First-principles data

Task: estimate the PET-MAD-S 1.6 (machine-learned potential) result for Al3AsSb2 (space group I-4m2).
Answer: VRH shear modulus G 31.93 GPa, E_Hill 80.34 GPa, elastic stiffness constant C11 102.1 GPa, elastic stiffness constant C12 22.01 GPa, elastic stiffness constant C13 41.38 GPa and elastic stiffness constant C33 84.60 GPa

Q: What does r2SCAN+D4 give for GaAl2As2Bi (space group P3m1) (lattice fixed to that of GaAl2As2Sb)?
A: The calculated electronic band gap is 0.00 eV.

Task: estimate the PBE result for Y2TaNbO8 (space group C222) (uniaxial strain ∥ [001]: +1.2%).
Answer: calculated electronic band gap 2.12 eV

Task: estimate the PET-OMat-S (machine-learned potential) result for a two-dimensional crystal of ordered ZrS0.25Se1.75 (isotropic in-plane strain of -1.5%).
Answer: energy difference ΔE with respect to the unstrained lattice 4.416 meV atom⁻¹ and avg. in-plane σ_2D (tension > 0) -1.184 N/m

Q: What does rSCAN give for NbMoSe2Te2 (space group P2/m)?
A: The calculated electronic band gap is 0.00 eV.

Q: What does WC give for NbTa2Al6 (space group C222)?
A: The density of states within about 0.2 eV of the Fermi energy is 0.728 states/eV per atom.

Task: estimate the r2SCAN result for ZnSiP2 (space group I-42d) (lattice fixed to that of ZnGeP2) (remark: doubtful).
Answer: conduction-band effective mass 0.33 m_0
Experimentally, unstrained ZnSiP2 (I-42d) has an electron mass of 0.11 m_e.

Task: estimate the PBEsol result for InGa3Al2N6 (space group Cm) ((010) in-plane biaxial strain of -3%).
Answer: conduction-band effective mass 0.21 m_0

Q: What does LDA give for ZnPbF6 (space group P4/mmm) (remark: doubtful)?
A: The density of states within about 0.2 eV of the Fermi energy is 0.325 states/eV per atom.

Task: estimate the RPBE result for Ta6NbC7 (space group R-3m).
Answer: density of states within about 0.4 eV of the Fermi energy 0.309 states/eV per atom

Task: estimate the RPBE result for W2N (space group P-3m1).
Answer: density of states within about 0.2 eV of the Fermi energy 0.669 states/eV per atom and mean carrier speed at the Fermi energy 4.514 10⁵ m/s

Q: What does PBEsol give for ordered Hf0.25Zr0.75S2 (space group Pm)?
A: The direction-averaged hole mass m_h (harmonic mean) is 0.512 m_0.

Q: What does SevenNet-l3i5 (machine-learned potential) give for LaTaO2S2 (space group R-3m)?
A: The average volume per atom is 17.9 Å^3/atom.

Task: estimate the PBEsol result for ordered Sc0.5In0.5N (space group P4/mmm) (uniaxial strain ∥ [100]: -1.5%, transverse dimensions constant).
Answer: calculated electronic band gap 0.61 eV

Q: What does PBE+U give for Gd2HfCu9 (space group R-3m)?
A: The ΔH_f is -0.06 eV/atom.

Q: What does PBEsol give for CoNiSi4 (space group C2/m) ((001) in-plane biaxial strain of -2.4%)?
A: The maximum first-shell bond length around nickel is 2.340 angstrom and the relative change in the (001) interplanar spacing is 2.492 %.

Task: estimate the PBE0 result for LiRuN (space group P63mc).
Answer: calculated electronic band gap 1.30 eV

Task: estimate the r2SCAN result for Mn3Co3AsP2 (space group P-62m) (+6.75% shear strain between [1-100] and [11-20]).
Answer: Fermi-level density of states 0.384 states/eV per atom, spin polarisation of the electronic states near the Fermi level -38.26 % and largest single-site spin moment (m_max) 3.364 μ_B

Q: What does GFN1-xTB (tight binding) give for WMoS2Se2 (space group P-6m2) ((0001) in-plane biaxial strain of +1.2%) (remark: doubtful: it relaxed to a cell whose proportions differ from the given one's by over 8%)?
A: The calculated smallest direct gap is 0.415 eV.
In the lab, WMoS2Se2 (alloy, P63/mmc) shows an optical gap of 1.74 eV (nanostructure, UV-Vis absorbance).

Task: estimate the LDA result for a two-dimensional crystal of ordered Zr0.5Ti0.5Se2 (isotropic in-plane strain of -0.5%).
Answer: work function 5.55 eV

Q: What does r2SCAN give for PbAl2HfO6 (space group P4/mmm)?
A: The ΔH_f is -2.79 eV/atom.

Task: estimate the r2SCAN result for CrB-type HfAl (space group Cmcm) (at a pressure of 10 GPa).
Answer: average volume per atom 17.5 Å^3/atom

Task: estimate the Stillinger-Weber (force field) result for wurtzite CdSe (uniaxial strain ∥ [0001]: +2%).
Answer: lowest zone-centre optic mode frequency (negative when imaginary) 73.14 cm⁻¹

Q: What does RPBE give for ordered Zr0.25Ti0.75Si (space group Pm)?
A: The average volume per atom is 16.0 Å^3/atom.